Simulation summary

* Al2B4N5As (P3m1, no. 156): LDA (remark: doubtful: it includes the strain energy of another functional's geometry) formation energy -0.54 eV per atom
* Ti2Zr2MoC5 (R3m, no. 160), +1.5% biaxial strain in the (0001) plane: PBEsol density of states within about 0.2 eV of the Fermi level 0.281 states/eV per atom, energy relative to the unstrained cell 8.194 meV/atom, mean in-plane stress, positive in tension 7.631 GPa
* Al3As2Sb (P3m1, no. 156): PET-OMat-S+D3(BJ) (machine-learned potential) elastic constant C44 30.54 GPa, Poisson's ratio (Hill average) 0.274, Vickers hardness (empirical estimate) 5.235 GPa, longitudinal speed of sound in a polycrystal 5.323 km/s, transverse speed of sound in a polycrystal 2.969 km/s, elastic Debye temperature 337.4 K
* Au2In3 (C2/m, no. 12), at 0.5 GPa: r2SCAN volume 23.6 Å³ per atom
* 2H-tungsten diselenide, -3% uniaxial strain along [0001]: MS2 calculated smallest direct gap 1.524 eV; vs expt.: WSe2 (P63/mmc): smallest direct gap 1.69 eV (as the energy of the A exciton, extrapolated to 0 K, by reflectance contrast spectroscopy, on a flake 20 nm thick)
* stannic oxide (P6_222, no. 180), at 4 GPa: r2SCAN lattice constant a 5.654 Å, density 3.974 g/cm³, mean distance to the nearest neighbour 1.915 Å, mean distance from the Sn site to its 4 nearest neighbours 1.915 Å; vs expt.: SnO2 (tetragonal, P42/mnm) at ambient pressure: density 7 g/cm³
* MoCrB8 (C2/m, no. 12): PET-OMat-S (machine-learned potential) bulk modulus 256 GPa
* ReMoS4 (P-6m2, no. 187): LDA (remark: doubtful: it includes the strain energy of another functional's geometry) formation energy -0.78 eV per atom
* CuAu-ordered Ga0.5Al0.5N, +3% uniaxial strain along [001]: PBE calculated band gap 2.52 eV
* In10GaSn (C2): AM05 density of states within about 0.4 eV of the Fermi level 0.442 states/eV per atom
* Cd2HgSe3 (I-4m2, no. 119): Stillinger-Weber (force field) volume 27.8 Å³ per atom
* InGaO3 (R-3, no. 148), -1.6% uniaxial strain along [1-100]: PBEsol electron effective mass 0.17 electron masses